Calculated properties

V5Al in Cmmm; hybrid DFT (HSE06); calculated bandgap energy 0.00 eV
Ag2Cu2In in R-3m, (10-11) surface, 7.5 Å film; hybrid DFT (HSE06); calculated bandgap energy 0.00 eV
MoInO4 in Cmmm; rVV10; calculated bandgap energy 0.20 eV
FrAuSe(100) surface in Cmcm, 3.6 Å film; sX-LDA; calculated bandgap energy 1.76 eV
Zr2Ni2Au in P4/mbm; hybrid DFT (HSE06); calculated bandgap energy 0.00 eV
Rb4KF5(100) surface in I4/m, 8.8 Å film; DFT (PBEsol); calculated bandgap energy 4.79 eV
Mg2Ga2Al3 in C2/m, (110) surface, 11.2 Å film; vdW-DF3-opt1; calculated bandgap energy 0.00 eV
BaCa2Sn in Cmcm, (001) surface, 18.0 Å film; DFT (PBEsol); calculated bandgap energy 0.00 eV
Pd4Au3Sn2(010) surface in C2/m, 8.3 Å film; hybrid DFT (HSE06); calculated bandgap energy 0.00 eV
RuRh4(10-11) surface in R-3m, 9.2 Å film; OFR2; calculated bandgap energy 0.00 eV
Mg3Zn2Sn in P4/mmm; BEEF-vdW; calculated bandgap energy 0.00 eV
RuPt2Ni2Al5(110) surface in P4mm, 8.5 Å film; r2SCAN+rVV10; calculated bandgap energy 0.00 eV
SnZr2STe4Se in Cm; DFT (PBEsol); calculated bandgap energy 0.00 eV
Ir3Zn in I4/mmm, (100) surface, 7.6 Å film; DFT (PBEsol); calculated bandgap energy 0.00 eV
V2W(10-10) surface in P-3m1, 11.0 Å film; hybrid DFT (HSE06); calculated bandgap energy 0.00 eV
NbRh5In4(110) surface in P4/mmm, 8.6 Å film; HISS; calculated bandgap energy 0.00 eV
Ir8Cu2Al5Ga in Amm2; HISS; calculated bandgap energy 0.00 eV
Ti2TaAl9(100) surface in C2/m, 20.5 Å film; r2SCAN+SOC; calculated bandgap energy 0.00 eV
Y7Pt2Se2(010) surface in Imm2, 15.1 Å film; HSE12; calculated bandgap energy 0.00 eV
AuCu2InSn4 in P-3m1; BEEF-vdW; calculated bandgap energy 0.00 eV
ZrSeTe in P63mc, two-dimensional crystal, 5 layers; mBEEF (remark: doubtful: the gap is so narrow that the bands may be crossed or inverted); calculated bandgap energy 0.08 eV
Sr4PbS5(100) surface in I4/mmm, 6.3 Å film; hybrid DFT (HSE06); calculated bandgap energy 0.64 eV
CrZrCN in R3m; hybrid DFT (HSE06) (remark: not the ground state); calculated bandgap energy 0.00 eV
NiCu2Al in I-4m2; WC; calculated bandgap energy 0.00 eV
Zr2Ni4GaSb(10-10) surface in P-3m1, 10.7 Å film; hybrid DFT (HSE06); calculated bandgap energy 0.00 eV
Lu2CAt2 in P-3m1, two-dimensional crystal, 2 layers; rVV10 (remark: doubtful: the gap is so narrow that the bands may be crossed or inverted); calculated bandgap energy 0.03 eV
Ti3IrO(110) surface in Cmcm, 11.4 Å film; r2SCAN+rVV10; calculated bandgap energy 0.00 eV
KSrCaBiO5 in Imm2; evGW@r2SCAN; calculated bandgap energy 3.95 eV
RuSeTe(001) surface in P213, 6.2 Å film; HISS; calculated bandgap energy 2.13 eV
ZnCN2(11-20) surface in R-3m, 9.7 Å film; HSEsol; calculated bandgap energy 3.13 eV [measured: bulk ZnCN2 (I-42d): band gap = 4.32 eV (indirect gap)]
SrIn2SnO6(11-20) surface in R-3, 8.3 Å film; r2SCAN+rVV10; calculated bandgap energy 2.34 eV
YRhAu2(100) surface in I4/mmm, 6.0 Å film; DFT (r2SCAN); calculated bandgap energy 0.00 eV